We ran r2SCAN on zinc-blende BP (F4̄3m) (+1.5% uniaxial strain along [111]) and found that its calculated band gap is 1.38 eV. Experimentally, unstrained BP (F-43m) has a band gap of 2.1 eV. When W₂ZnMgO₈ (P2) (-2% biaxial strain in the (001) plane) is calculated with PBE, the volume is 11.1 Å³ per atom. When NbTaP₂ (Imm2) (+3% biaxial strain in the (001) plane) is calculated with rev-vdW-DF2, the volume is 16.5 Å³ per atom. When TiMnIn₂Te₄ (I4̄2m) is calculated with PBEsol, the formation energy is -0.23 eV per atom. When NbF5 (I4/m) (on the lattice of BiF5) is calculated with r²SCAN+D3(BJ) (remark: without LO-TO splitting), the highest zone-center phonon frequency is 705 cm⁻¹. We ran LDA on rock-salt InN (Fm3̄m) and found that its volume is 12.5 Å³ per atom. When InN (P63mc) is measured, the volume is 15.39 Å³/atom (diffraction). We ran MACE-MPA-0 (machine-learned potential) on V₃Al₃N₈ (P6̄) and found that its lowest optical phonon at the zone centre (negative if imaginary) is 89.69 cm⁻¹. When Ge₅SiN₈ (Pm) (+2.25% uniaxial strain along [010]) is calculated with HSE06@PBE, the calculated smallest direct gap is 3.630 eV. We ran PBEsol on In₂Sc₃Y₂N₇ (R3m) and found that its calculated smallest direct gap is 1.343 eV. We ran rev-vdW-DF2 on Ga3AlB2N6 (Cm) (at 2.5 GPa) and found that its mean electron effective mass is 0.30 electron masses. When ScNa₃F₂Br₄ (I4/mmm) is calculated with PBE, the calculated band gap is 3.43 eV. We ran PBE+D3(BJ) on WSSe (P3̄m1) (-1.2% biaxial strain in the (0001) plane) and found that its strain normal to the (0001) plane is 0.443 %. When InAlPBi (R3m) is calculated with PBE (remark: doubtful: it includes the strain energy of another functional's geometry), the formation energy is -0.01 eV per atom. We ran PET-OMat-S (machine-learned potential) on SnPbSi6 (R3m) and found that its lowest optical phonon at the zone centre (negative if imaginary) is 58.88 cm⁻¹. When TiHfPb₂O₆ (Amm2) is calculated with MACE-MPA-0 (machine-learned potential), the shear modulus (Hill average) is 31.52 GPa and the Young's modulus (Hill average) is 86.59 GPa. When an atomically thin sheet of Mg₂CaI₆ is calculated with PBE, the calculated band gap is 3.65 eV.